DFT results

Cu2ZnSnS4 (I-4), +4.5% uniaxial strain along [100], other dimensions held; revPBE+D3(BJ); calculated band gap: 0.23 eV
tetragonal RbZnScN₂ (P-4m2, #115); B3LYP; calculated band gap: 2.10 eV
Sn2Se3S (Cm); DFT (LDA) (remark: doubtful: the gap is so narrow that the bands may be crossed or inverted); calculated band gap: 0.08 eV
B2 TiNi; WC; calculated band gap: 0.00 eV; vs experimental value: band gap = 0 eV (austenite, metallic, no gap)
trigonal Cu₂InAlO₄ (P-3m1, #164), +1.6% biaxial strain in the (0001) plane; HSE03; calculated band gap: 1.81 eV
Nd2NiO4 (I4/mmm), +2% biaxial strain in the (110) plane, other dimensions held; DFT-PBEsol; calculated band gap: 0.00 eV
tetragonal ZrTaGe₂ (P4/mmm, #123); DFT-r2SCAN; calculated band gap: 0.00 eV
orthorhombic SrTiO₃ (Amm2, #38), -1.5% uniaxial strain along [001]; GW (G0W0@LDA); calculated band gap: 3.54 eV; vs experimental value: SrTiO3 (perovskite): band gap = 3.2 eV (n-type anode, band-gap light photon energy)
rhombohedral Ga₃AlO₆ (R3, #146), +2% biaxial strain in the (0001) plane; GW (G0W0@PBE); calculated band gap: 4.42 eV; vs experimental value: Al0.5Ga1.5O3 (alloy, monoclinic beta, C2/m): band gap = 5.15 eV (film, XPS energy loss onset)
tetragonal CsInNb₂O₇ (P4/mmm, #123), on the lattice of CsLaNb2O7; DFT-PBEsol; calculated band gap: 0.00 eV
tetragonal LaOBiS₂, +1.5% uniaxial strain along [110], other dimensions held; HSE06@PBE; calculated band gap: 1.29 eV; vs experimental value: LaOBiS2 (P4/nmm): optical gap = 1.0 eV (from a Tauc plot that assumes a direct transition, at an unstated temperature, by diffuse reflectance, on a powder)
monoclinic CoNi₃Si₄ (Pm, #6), +1.5% biaxial strain in the (010) plane; optB88-vdW; calculated band gap: 0.00 eV
Mn2Fe5 (R-3m), +4.5% uniaxial strain along [0001]; DFT-r2SCAN (remark: doubtful); calculated band gap: 0.00 eV
GaSe, sheet; HSEsol; calculated band gap: 3.01 eV
cubic In₃GaAs₄ (P-43m, #215); DFT-HSE06; calculated band gap: 0.32 eV; vs experimental value: In3GaAs4 (alloy, F-43m): band gap = 0.57 eV (13 K, photoluminescence)
trigonal TaW₅N₆ (P3m1, #156), on the lattice of TaNb5N6; SCAN; calculated band gap: 0.00 eV